{"formula": "MnNi", "sg": "P4/mmm", "xc": "PBEsol", "lattice constant c [Å]": 3.553, "experimental value": "a = 2.6, c = 3.55 Å (L1_0, small primitive tetragonal cell)"}
{"formula": "Cs₂HgSn₃Se₈", "sg": "P2₁2₁2₁", "xc": "B3LYP", "remark": "it relaxed far from the starting structure", "volume [Å³ per atom]": 42.0, "experimental value": "volume 33.20 Å³/atom (293 K, diffraction)"}
{"formula": "δ-caesium lead iodide", "sg": "Pnma", "case": "lattice parameters and atomic positions from r2SCAN+rVV10", "xc": "an optimally tuned hybrid with spin-orbit coupling", "theoretical least direct gap [eV]": 3.39}
{"formula": "Ni3(BO3)2", "sg": "Pnnm", "xc": "PBEsol", "formation energy [eV per atom]": -1.44}
{"formula": "cubic europium titanium oxide", "xc": "r2SCAN+D3", "volume [Å³ per atom]": 11.8, "experimental value": "volume 11.91 Å³/atom (diffraction)"}
{"formula": "In6S7", "sg": "P21/m", "xc": "HSE06", "formation energy [eV per atom]": -0.62}
{"formula": "C15 GdIr₂", "xc": "PBE0", "spin moment of Gd [μB]": 7.13}
{"formula": "MoPt", "sg": "Pmma", "xc": "HSE06", "formation energy [eV per atom]": -0.36}
{"formula": "brannerite-type magnesium metavanadate", "xc": "r²SCAN", "lattice constant a [Å]": 9.324, "lattice constant b [Å]": 3.437, "lattice constant c [Å]": 6.777, "cell angle β [degrees]": 111.66, "experimental value": "a = 9.279, b = 3.502, c = 6.731 Å (powder, X-ray diffraction, on the paper's own axes)"}
{"formula": "cobalt triphosphide (CoP₃)", "sg": "Im-3", "xc": "RPBE", "isotropic shear modulus [GPa]": 113, "isotropic Young's modulus [GPa]": 267, "isotropic Poisson's ratio": 0.183, "elastic constant C11 [GPa]": 300, "elastic constant C12 [GPa]": 61.0, "elastic constant C13 [GPa]": 61.0}
{"formula": "B1 calcium monosulfide", "xc": "HSE06+D3", "theoretical least direct gap [eV]": 4.23, "experimental value": "smallest direct gap 5.34 eV (NaCl type, single crystal, 2 K, direct gap at X point)"}
{"formula": "aurous iodide (AuI)", "sg": "P4₂/ncm", "xc": "B3LYP", "remark": "it relaxed far from the starting structure", "volume [Å³ per atom]": 81.2, "experimental value": "volume 32.48 Å³/atom (diffraction)"}